DFT results

MS2 run on LiRuY2 (Fm-3m) finished: DOS near EF (about ±0.2 eV) = 0.650 states/eV per atom, Fermi-surface average of vF = 4.476 10⁵ m/s
DFT-PBEsol run on hexagonal GdNi5 (P6/mmm) finished: DOS near EF (about ±0.2 eV) = 1.078 states/eV per atom, degree of spin polarisation around EF = -15.11 %
rSCAN run on C11b NbSi2 (I4/mmm) finished: DOS near EF (about ±0.2 eV) = 0.289 states/eV per atom, Fermi-surface average of vF = 7.207 10⁵ m/s
DFT-PBE run on Ta2NbSi6 (C222), +2% biaxial strain in the (001) plane, other dimensions held finished: DOS near EF (about ±0.2 eV) = 0.342 states/eV per atom, E_strain = 14.65 meV/atom, mean in-plane normal stress in the tension-positive convention = 7.742 GPa
DFT-PBEsol run on orthorhombic NbO4Sn (Cmmm), at 9 GPa finished: DOS near EF (about ±0.2 eV) = 0.262 states/eV per atom
DFT-PBE run on monoclinic Ag3AuSn4 (C2/m) finished: DOS near EF (about ±0.2 eV) = 0.385 states/eV per atom
optB88-vdW run on orthorhombic N2OTaTi (Fmmm) finished: DOS near EF (about ±0.2 eV) = 0.453 states/eV per atom, degree of spin polarisation around EF = 89.75 %, largest single-site spin moment (m_max) = 0.922 μB
SCAN run on PbWSe4 (P2/m) finished: DOS near EF (about ±0.2 eV) = 0.308 states/eV per atom
DFT-PBEsol run on orthorhombic Au3Ga3Hf2 (Amm2), ε = -2.4% along [001], all other strain components zero finished: DOS near EF (about ±0.2 eV) = 0.495 states/eV per atom, E_strain = 6.810 meV/atom, axial stress under uniaxial loading (tensile positive) = -5.238 GPa
AM05 run on orthorhombic ordered BaZr0.5Ti0.5Se3 (Pmm2) (remark: doubtful: the k-mesh, or the interpolation on it, may be too coarse) finished: DOS near EF (about ±0.2 eV) = 0.128 states/eV per atom
DFT (LDA) run on Mn2Sb2Te5 (P-3m1), spins ferromagnetic finished: DOS near EF (about ±0.2 eV) = 0.322 states/eV per atom, degree of spin polarisation around EF = 14.04 %, largest single-site spin moment (m_max) = 4.138 μB
vdW-DF-cx run on cubic O6PbRu2Sr (Fm-3m) finished: DOS near EF (about ±0.2 eV) = 0.530 states/eV per atom, degree of spin polarisation around EF = 13.05 %, largest single-site spin moment (m_max) = 1.086 μB
PBE+rVV10L run on trigonal Co2Rh (P-3m1) finished: DOS near EF (about ±0.2 eV) = 1.049 states/eV per atom, degree of spin polarisation around EF = -8.45 %, largest single-site spin moment (m_max) = 1.672 μB
DFT-PBEsol run on orthorhombic MoSi2Ti (Pmn2_1), strained +3% in shear between [001] and [100] finished: DOS near EF (about ±0.2 eV) = 0.498 states/eV per atom, E_strain = 3.626 meV/atom, shear stress σs = 2.742 GPa
LDA+SOC run on cubic MoSi (P2_13) finished: DOS near EF (about ±0.2 eV) = 0.683 states/eV per atom
DFT (LDA) run on tetragonal O4TiW (I-4m2), strained +1.2% in shear between [100] and [001] finished: DOS near EF (about ±0.2 eV) = 0.328 states/eV per atom
r2SCAN+rVV10 run on rhombohedral As2B3In2N3 (R3m) (remark: doubtful) finished: DOS near EF (about ±0.2 eV) = 0.139 states/eV per atom
DFT-PBEsol run on tetragonal B2FeMo (I4_1md) finished: DOS near EF (about ±0.2 eV) = 0.450 states/eV per atom, degree of spin polarisation around EF = -30.04 %, largest single-site spin moment (m_max) = 1.751 μB
DFT-PBE run on PbHgSe2 (R-3m), at 3 GPa finished: DOS near EF (about ±0.2 eV) = 0.180 states/eV per atom, Fermi-surface average of vF = 4.881 10⁵ m/s
DFT-PBEsol run on NaCl-type SeZn finished: DOS near EF (about ±0.2 eV) = 0.294 states/eV per atom, Fermi-surface average of vF = 4.976 10⁵ m/s, Hill shear modulus = 38.69 GPa, Hill Young's modulus EH = 100.4 GPa, elastic constant C11 = 140.4 GPa, elastic constant C12 = 53.78 GPa; vs measured: SeZn (F-43m): shear modulus 28.5 GPa (polycrystal), Young's modulus 69 GPa
DFT-PBEsol run on cubic GePt (Pm-3m) finished: DOS near EF (about ±0.2 eV) = 0.501 states/eV per atom, Fermi-surface average of vF = 7.601 10⁵ m/s
r2SCAN+rVV10 run on trigonal S2Se2SnV (P3m1), (0001) in-plane biaxial strain of +1.6%, no out-of-plane cell relaxation finished: DOS near EF (about ±0.2 eV) = 0.373 states/eV per atom, degree of spin polarisation around EF = 78.75 %, largest single-site spin moment (m_max) = 1.436 μB
WC run on hexagonal O6TiY3 (P-62m) finished: DOS near EF (about ±0.2 eV) = 0.462 states/eV per atom, degree of spin polarisation around EF = 71.42 %, largest single-site spin moment (m_max) = 0.498 μB
DFT-PBEsol run on monoclinic Al5Co3 (Pm), +1% equibiaxial strain in (001) finished: DOS near EF (about ±0.2 eV) = 0.666 states/eV per atom, E_strain = 2.383 meV/atom, mean in-plane normal stress in the tension-positive convention = 2.976 GPa
vdW-DF-C09 run on trigonal FePd (P3m1) finished: DOS near EF (about ±0.2 eV) = 1.012 states/eV per atom, Fermi-surface average of vF = 2.791 10⁵ m/s, degree of spin polarisation around EF = -69.02 %, largest single-site spin moment (m_max) = 2.842 μB; vs measured: FePd (P4/mmm): ordered moment 3.01 μB (powder, for Fe, neutron diffraction at room temperature)
MS2 run on rock-salt VC (Fm-3m), on the lattice of VN finished: DOS near EF (about ±0.2 eV) = 0.522 states/eV per atom, Fermi-surface average of vF = 5.007 10⁵ m/s
DFT-PBEsol run on monoclinic NbS4Sc (P2/m), (100) in-plane biaxial strain of +2.25%, no out-of-plane cell relaxation finished: DOS near EF (about ±0.2 eV) = 0.126 states/eV per atom
DFT (LDA) run on VO2 (Pnnm), on the lattice of MnO2 finished: DOS near EF (about ±0.2 eV) = 0.939 states/eV per atom, largest single-site spin moment (m_max) = 0.001 μB
DFT (LDA) run on orthorhombic ordered Hf0.75Ti0.25N (Cmmm), +1% equibiaxial strain in (100) finished: DOS near EF (about ±0.2 eV) = 0.359 states/eV per atom
DFT-r2SCAN run on L12-ordered AgAu3 finished: DOS near EF (about ±0.2 eV) = 0.262 states/eV per atom, Hill shear modulus = 24.84 GPa, Hill Young's modulus EH = 70.37 GPa, elastic constant C11 = 159.9 GPa, elastic constant C12 = 130.8 GPa, elastic constant C44 = 35.51 GPa
PBEsol+D3(BJ) run on fluorite-type H2Lu (Fm-3m), -2% equibiaxial strain in (001) finished: DOS near EF (about ±0.2 eV) = 0.185 states/eV per atom, Fermi-surface average of vF = 7.345 10⁵ m/s, E_strain = 4.310 meV/atom, mean in-plane normal stress in the tension-positive convention = -3.304 GPa
DFT-r2SCAN run on TaNb2W4Al (P4/mmm) finished: DOS near EF (about ±0.2 eV) = 0.775 states/eV per atom